L21 ZnCo₂Ge | r2SCAN | highest magnetic moment on any atom: 0.76 μB | saturation magnetisation μ_0M_s: 0.00 T | magnitude of the spin polarisation of the Fermi-level density of states: 0.00 % | ferromagnetic stabilization energy relative to the lowest competing magnetic order: -34 meV per magnetic atom
MnGe₂Se₄ (Pnma) | r²SCAN+rVV10 | highest magnetic moment on any atom: 4.39 μB | saturation magnetisation μ_0M_s: 0.00 T | ferromagnetic stabilization energy relative to the lowest competing magnetic order: -25 meV per magnetic atom
CuC4H4O4·H2O (Pmn21) | r²SCAN+rVV10 (remark: the magnetic order is undecided) | highest magnetic moment on any atom: 0.69 μB | saturation magnetisation μ_0M_s: 0.08 T | ferromagnetic stabilization energy relative to the lowest competing magnetic order: 0.0 meV per magnetic atom
Ga₅Ni₆Ce₃ (Immm) | r2SCAN (remark: the magnetic order is undecided) | highest magnetic moment on any atom: 0.76 μB | saturation magnetisation μ_0M_s: 0.00 T | magnitude of the spin polarisation of the Fermi-level density of states: 0.00 % | ferromagnetic stabilization energy relative to the lowest competing magnetic order: -2 meV per magnetic atom
L12 GaFe₃ (Pm3̄m) | r2SCAN | highest magnetic moment on any atom: 2.60 μB | saturation magnetisation μ_0M_s: 1.75 T | magnitude of the spin polarisation of the Fermi-level density of states: 48 % | ferromagnetic stabilization energy relative to the lowest competing magnetic order: 155 meV per magnetic atom [expt.: GaFe3 (Fm-3m): ordered moment = 1.5 μB (for Fe, 298 K, site A)]
Cr₂F₅ (C2/c) | r2SCAN | highest magnetic moment on any atom: 3.03 μB | saturation magnetisation μ_0M_s: 0.00 T | ferromagnetic stabilization energy relative to the lowest competing magnetic order: -12 meV per magnetic atom [expt.: ordered moment = 2.66 μB (for Cr, 2 K, neutron powder diffraction)]
monoclinic FeGe | r2SCAN | highest magnetic moment on any atom: 2.55 μB | saturation magnetisation μ_0M_s: 0.93 T | magnitude of the spin polarisation of the Fermi-level density of states: 23 % | ferromagnetic stabilization energy relative to the lowest competing magnetic order: 29 meV per magnetic atom [expt.: ordered moment = 0.8 μB (monoclinic (CoGe type), for Fe, 20 K, 2c site, average over incommensurate modulation); FeGe (cubic B20, P213): saturation moment per atom = 0.5 μB]
Sc3Mn4Ge4 (Immm) | r2SCAN | highest magnetic moment on any atom: 3.46 μB | saturation magnetisation μ_0M_s: 0.00 T | magnitude of the spin polarisation of the Fermi-level density of states: 0.00 % | ferromagnetic stabilization energy relative to the lowest competing magnetic order: -117 meV per magnetic atom
Rh2FeGa (I4/mmm) | r2SCAN | highest magnetic moment on any atom: 3.41 μB | saturation magnetisation μ_0M_s: 0.98 T | magnitude of the spin polarisation of the Fermi-level density of states: 49 % | ferromagnetic stabilization energy relative to the lowest competing magnetic order: 129 meV per magnetic atom
ScFe4Al8 (I4/mmm) | r2SCAN | highest magnetic moment on any atom: 1.92 μB | saturation magnetisation μ_0M_s: 0.42 T | magnitude of the spin polarisation of the Fermi-level density of states: 44 % | ferromagnetic stabilization energy relative to the lowest competing magnetic order: 10 meV per magnetic atom [expt.: ordered moment = 1.23 μB (single crystal, for Fe, 8 K, single-crystal neutron diffraction)]
V₃Zn₂O₈ (P6₃mc) | HSE06 (remark: the magnetic order is undecided) | highest magnetic moment on any atom: 0.79 μB | saturation magnetisation μ_0M_s: 0.25 T | ferromagnetic stabilization energy relative to the lowest competing magnetic order: 0.0 meV per magnetic atom
Sr3IrN3 (P63/m) | r2SCAN | highest magnetic moment on any atom: 0.17 μB | saturation magnetisation μ_0M_s: 0.08 T | magnitude of the spin polarisation of the Fermi-level density of states: 66 %
CoPu₃ (Cmcm) | r2SCAN | highest magnetic moment on any atom: 4.96 μB | saturation magnetisation μ_0M_s: 0.00 T | magnitude of the spin polarisation of the Fermi-level density of states: 0.00 % | ferromagnetic stabilization energy relative to the lowest competing magnetic order: -18 meV per magnetic atom
Al₅FeMn₄ (P4/mmm) | r2SCAN | highest magnetic moment on any atom: 3.16 μB | saturation magnetisation μ_0M_s: 0.00 T | magnitude of the spin polarisation of the Fermi-level density of states: 0.00 % | ferromagnetic stabilization energy relative to the lowest competing magnetic order: -39 meV per magnetic atom
Mn₂SrAs₂ (I4/mmm) | r²SCANh | highest magnetic moment on any atom: 4.12 μB | saturation magnetisation μ_0M_s: 0.00 T [expt.: Mn2SrAs2 (trigonal CaAl2Si2-type, P-3m1): ordered moment = 3.6 μB (for Mn, neutron diffraction)]
VBa₃O₆ (P1̄) | r2SCAN | highest magnetic moment on any atom: 0.85 μB | saturation magnetisation μ_0M_s: 0.04 T | magnitude of the spin polarisation of the Fermi-level density of states: 14 %
CrAlMgO₄ spinel (Imma) | HSE06 | highest magnetic moment on any atom: 2.45 μB | saturation magnetisation μ_0M_s: 0.00 T | ferromagnetic stabilization energy relative to the lowest competing magnetic order: -18 meV per magnetic atom
Al₁₆Rh₇Zr₆ (Fm3̄m) | r2SCAN (remark: the magnetic order is undecided) | highest magnetic moment on any atom: 0.17 μB | saturation magnetisation μ_0M_s: 0.06 T | magnitude of the spin polarisation of the Fermi-level density of states: 9 %
Ti₅Ba₂O₉ (P4/mmm) | r2SCAN (remark: the magnetic order is undecided) | highest magnetic moment on any atom: 0.35 μB | saturation magnetisation μ_0M_s: 0.02 T | magnitude of the spin polarisation of the Fermi-level density of states: 37 % | ferromagnetic stabilization energy relative to the lowest competing magnetic order: -4 meV per magnetic atom
VTi₃Se₆ (R3̄) | r2SCAN (remark: the magnetic order is undecided) | highest magnetic moment on any atom: 2.14 μB | saturation magnetisation μ_0M_s: 0.06 T | magnitude of the spin polarisation of the Fermi-level density of states: 84 %
GdGaSn2 (Cmcm) | r2SCAN | highest magnetic moment on any atom: 7.17 μB | saturation magnetisation μ_0M_s: 0.00 T | magnitude of the spin polarisation of the Fermi-level density of states: 0.00 % | ferromagnetic stabilization energy relative to the lowest competing magnetic order: -18 meV per magnetic atom
CoFeB₂ (Pmn2₁) | r2SCAN | highest magnetic moment on any atom: 1.86 μB | saturation magnetisation μ_0M_s: 0.49 T | magnitude of the spin polarisation of the Fermi-level density of states: 58 % | ferromagnetic stabilization energy relative to the lowest competing magnetic order: 8 meV per magnetic atom
L10 NiCo | r2SCAN | highest magnetic moment on any atom: 2.00 μB | saturation magnetisation μ_0M_s: 1.41 T | magnitude of the spin polarisation of the Fermi-level density of states: 57 % | ferromagnetic stabilization energy relative to the lowest competing magnetic order: 121 meV per magnetic atom [expt.: Co0.5Ni0.5 (alloy, fcc, Fm-3m): saturation moment per atom = 1.173 μB (298 K); NiCo (Fm-3m): ordered moment = 1.8 μB (for Co, neutron diffraction)]
Ir₃Ca₅O₁₂ (P6̄2m) | r2SCAN (remark: the magnetic order is undecided) | highest magnetic moment on any atom: 0.73 μB | saturation magnetisation μ_0M_s: 0.08 T | magnitude of the spin polarisation of the Fermi-level density of states: 35 % | ferromagnetic stabilization energy relative to the lowest competing magnetic order: -9 meV per magnetic atom